Simulation summary

α-SnSe (Pnma)
functional: DFT (LDA)
bulk modulus: 38 GPa
experiment: bulk modulus 31.1 GPa (alpha-SnSe, GeS type, orthorhombic Pnma, synchrotron powder XRD in DAC)

PbTi2SnO6 (R32)
functional: DFT (PBE)
remark: doubtful
mean electron effective mass: 0.76 electron masses

In3SbS3 (R3c)
functional: HSE06@PBE
computed band gap: 1.4 eV

Co4GePb (P-6m2)
functional: SevenNet-0 (machine-learned potential)
lowest optical phonon at the zone centre (negative if imaginary): -99.77 cm⁻¹

CoZnAsBr (R3m), biaxially strained by +2.4% in the (0001) plane
functional: DFT (PBEsol)
volume: 20 Å³ per atom

Li2HfWO6 (C2), -0.8% [001] uniaxial strain
functional: DFT (PBE)
energy relative to the unstrained cell: 0.385 meV/atom
uniaxial stress, positive in tension: -0.837 GPa

MoSi3C4 (P3m1)
functional: DFT (PBEsol)
volume: 11 Å³ per atom

CoNi5Al6 (P2/m), biaxially strained by -2.4% in the (001) plane
functional: DFT (PBE)
volume: 12 Å³ per atom